- Sn3Pb2Si3 (space group P3m1): SCAN+rVV10 computed band gap 0.00 eV
- AgF6KRbRh (space group F-43m, no. 216): r²SCAN highest zone-centre vibration of the computed cell 516.7 cm⁻¹
- Ge9Sn5 (space group R3m): GFN1-xTB (tight binding) volume 27.2 Å³/atom
- B2CoNi (space group Pmn21, no. 31): GGA-PBEsol elastic Debye temperature 726.0 K
- GaNbO4 (space group F-43m, no. 216): GGA-PBEsol volume 25.0 Å³/atom; vs lab value: GaNbO4 (C2): volume = 12.59 Å³/atom (diffraction)
- GaOSe2Y (space group P4/nmm, no. 129): HISS+SOC computed band gap 2.04 eV
- Ga6S2Sb3Se (space group C2/m, no. 12): HISS (remark: doubtful: the cell and its end members may not have kept one structure) energy of mixing from Ga2SbSe and Ga2SbS in the R-3m structure 0.803 meV/atom
- GaIn2Na3O6 (space group P-31m, no. 162), uniaxial strain ∥ [0001]: +2%: r²SCAN (remark: without LO-TO splitting) top optical phonon 524 cm-1
- YB (space group P21/m): MS-PBEl density of states within about 0.4 eV of the Fermi level 0.640 states/eV per atom
- CdIn4As4S (space group R3m), on the lattice of CdIn4Sb4S: r²SCAN mean distance to the nearest neighbour 2.748 Å, mean distance from the As site to its 4 nearest neighbours 2.794 Å
- BeMg3S2SeTe (space group Cm, no. 8), uniaxial strain ∥ [010]: +1.6%: HSE06+BSE refractive index at 589 nm with excitons 2.503
- PtCu2Sn2 (space group P-6m2): GGA-PBEsol elastic constant C33 225.7 GPa, elastic constant C44 28.19 GPa, Drude plasma energy (mean over directions) 5.141 eV, Drude plasma energy (in the basal plane) 5.368 eV, Drude plasma energy (along c) 4.656 eV, resistivity times mean free path, ρλ (mean over directions) 15.75 10⁻¹⁶ Ω m²
- AuO8RbS2 (space group P-1, no. 2): r²SCAN energy of formation -1.34 eV/atom
- KO4TaTl2 (space group Cm, no. 8): HSE volume 22.2 Å³/atom
- AlCa3Ga2O14Si2Ta (space group C2, no. 5): GGA-PBEsol static permittivity 24.3
- BeTe2Zn (space group I-42d, no. 122): PBEsol+D3 mean electron mass 0.34 m_e